According to r2SCAN, tetragonal CsCeNb$_2$O$_7$ (#123) has a maximum atomic magnetic moment μ$_{max}$ of 0.92 Bohr magnetons, a spontaneous magnetization of 0.00 T and an E(lowest non-FM order) − E(FM) of -5 meV per magnetic atom.
At the PBEsol+U+V (U and V by linear response) level, orthorhombic Sr$_2$MnInO$_5$ (#46) (element: Mn) shows a maximum local magnetic moment (PBEsol+U+V) of 3.22 Bohr magnetons.
According to r2SCAN, tetragonal Pr$_2$MoO$_6$ (#142) has a cell volume per atom of 14.6 A^3/atom. When Pr2MoO6 (I-4c2) is measured, the volume is 14.28 Å³/atom (295 K, diffraction).
At the r2SCAN level, rhombohedral BaRh$_3$PbBi$_2$ (#166) shows a magnetic moment per atom of 0.00 μ_B/atom.
According to r2SCAN+U, Mn6WO12 (R-3) has a heat of formation of -2.00 eV/atom.
According to PBE, tetragonal TlBF$_4$ (thallous tetrafluoroborate) (#141) has a cell volume per atom of 16.6 A^3/atom. In the lab, TlBF4 (Pnma) shows a volume of 16.17 Å³/atom (diffraction).
According to r2SCAN, orthorhombic CrSi$_2$ (chromium disilicide) (#66) (spin-paired calculation) has a rigidity modulus of 183 GPa and a modulus of elasticity of 428 GPa. In the lab, CrSi2 (P6222) shows a shear modulus of 153.3 GPa (single crystal) and a Young's modulus of 347 GPa.
According to r2SCAN+rVV10, SrCu2O3 (I41/amd) has a crystal density of 5.31 g cm⁻³, a formation energy ΔE$_{cp}$ relative to the most competing phases of 36 meV atom⁻¹ and a crystal binding energy relative to isolated atoms of 4.68 eV/atom.